{"formula": "Ta6HgSn", "sg": "Pm-3", "xc": "PBE", "volume [Å³/atom]": 19}
{"formula": "rosiaite-type SrSb2O6", "xc": "r2SCAN+rVV10", "volume [Å³/atom]": 14, "lab value": "volume 14.35 Å³/atom (294 K, diffraction)"}
{"formula": "Al8As3PBi4", "sg": "R3m", "xc": "PET-MAD-S 1.6 (machine-learned potential)", "volume [Å³/atom]": 27}
{"formula": "CsRbPb2Sn2O7", "sg": "P3", "xc": "PBEsol", "volume [Å³/atom]": 22}
{"formula": "CaF2", "sg": "Fm-3m", "xc": "LDA", "volume [Å³/atom]": 13, "lab value": "volume 13.58 Å³/atom (diffraction)"}
{"formula": "2H-ZnS", "xc": "Stillinger-Weber (force field)", "volume [Å³/atom]": 20, "lab value": "volume 19.81 Å³/atom (diffraction)"}
{"formula": "YScGaAlN4", "sg": "P2/m", "xc": "PBE", "volume [Å³/atom]": 12}
{"formula": "Cd3SSe2", "sg": "Imm2", "xc": "MACE-MPA-0 (machine-learned potential)", "volume [Å³/atom]": 29}
{"formula": "Li8Na4HgPb3", "sg": "Pm-3m", "xc": "PBEsol", "volume [Å³/atom]": 21}
{"formula": "LiInTa2N4", "sg": "F222", "xc": "SevenNet-0 (machine-learned potential)", "volume [Å³/atom]": 11}
{"formula": "CsMn2P2", "sg": "I4/mmm", "xc": "PET-OMat-S (machine-learned potential)", "volume [Å³/atom]": 22, "lab value": "volume 23.87 Å³/atom (diffraction)"}
{"formula": "SnPtS4", "sg": "P2/m", "xc": "LDA", "volume [Å³/atom]": 19}